1. Si2 Sn1 in I4_1/amd, #141, ε_biax = -0.8% in the (110) plane: DFT-r2SCAN unit cell dimension a 4.097 Å, unit-cell parameter c 17.41 Å, ρ_calc 3.975 g cm⁻³, average nearest-neighbor distance 2.458 Å, shortest Si–neighbor distance in the first coordination shell 2.403 Å, maximum first-shell bond length around silicon 2.568 Å
2. LaNiPdAs2 in I-4m2, +0.5% biaxial strain in the (110) plane: DFT-PBEsol unit cell dimension a 4.197 Å, unit-cell parameter c 10.23 Å, ρ_calc 8.365 g cm⁻³, average nearest-neighbor distance 2.604 Å, shortest Pd–neighbor distance in the first coordination shell 2.450 Å, maximum first-shell bond length around palladium 2.450 Å
3. Au1 C4 Cu1 Rb2 in Pmmm, #47: DFT-HSE06 unit cell dimension a 4.937 Å, lattice parameter b 5.176 Å, unit-cell parameter c 8.438 Å, ρ_calc 3.692 g cm⁻³, average nearest-neighbor distance 1.927 Å, shortest C–neighbor distance in the first coordination shell 1.234 Å
4. Bi2 O6 Sn1 Sr1 in R3, #146: DFT-PBEsol unit cell dimension a 5.962 Å, unit-cell parameter c 15.05 Å, ρ_calc 7.741 g cm⁻³, average nearest-neighbor distance 2.176 Å, average distance d_avg from Bi to the 6 nearest atoms 2.396 Å
5. As2 Be1 Cs4 in R-3m, #166: DFT-r2SCAN unit cell dimension a 6.212 Å, unit-cell parameter c 27.31 Å, ρ_calc 3.768 g cm⁻³, average nearest-neighbor distance 2.986 Å
6. C1 Cd1 N2 in R-3m, #166: DFT-HSE06 unit cell dimension a 3.578 Å, unit-cell parameter c 14.53 Å, ρ_calc 4.715 g cm⁻³, average nearest-neighbor distance 1.516 Å, shortest N–neighbor distance in the first coordination shell 1.226 Å, maximum first-shell bond length around nitrogen 1.226 Å; vs measured: a = 3.532, c = 14.555 Å (diffraction)
7. Al3 Au4 in I4/mmm, #139: DFT-r2SCAN unit cell dimension a 3.475 Å, unit-cell parameter c 19.10 Å, ρ_calc 12.51 g cm⁻³, average nearest-neighbor distance 2.626 Å
8. B19 WIr: DFT-r2SCAN unit cell dimension a 4.452 Å, lattice parameter b 2.769 Å, unit-cell parameter c 4.826 Å, ρ_calc 20.99 g cm⁻³, average nearest-neighbor distance 2.720 Å; vs measured: a = 4.452, b = 2.76, c = 4.811 Å (on the paper's own axes)